compound; space group; functional; formation energy [eV per atom]; measured
BaSrCdCl₆; Imm2, No. 44; r2SCAN+SOC; -2.29; -
PtAl; Pnma, No. 62; PET-OMAD-S (machine-learned potential); -0.94; PtAl (P213): formation enthalpy = -199.9 kJ/mol, or -1.036 eV/atom (quoted from the de Boer and Pretorius compilations)
NaLi₂O₃; R32, No. 155; RPA@r2SCAN; -1.37; -
Li₂SnPbBr₆; Pm, No. 6; PBEsol; -1.23; -
In2Al3AsSb4; R3m; PET-OMAD-S (machine-learned potential); -0.11; -
YCoP₂; I-4m2, No. 119; PBEsol; -1.08; -
Pt2Mo-type VNi₂; Immm, No. 71; PET-OMat-S (machine-learned potential); -0.23; -
CaMgHf2O6; Imm2; MACE-MPA-0 (machine-learned potential); -3.38; -